| formula | symmetry | system | method | electron affinity [eV] | experiment |
|---|---|---|---|---|---|
| rhombohedral CdS (cadmium(II) sulfide) | R3m | (10-14) surface, top layer Cd, then S, from the bulk band edges | HSE06 hybrid DFT | 4.73 | CdS (P63mc): electron affinity = 4.5 eV (n-type) |
| orthorhombic barium disilicide (010) surface | - | top layer Si, then Ba2Si2, from the bulk band edges | HSE06 hybrid DFT | 2.81 | BaSi2 (Pnma): electron affinity = 3.2 eV (film) |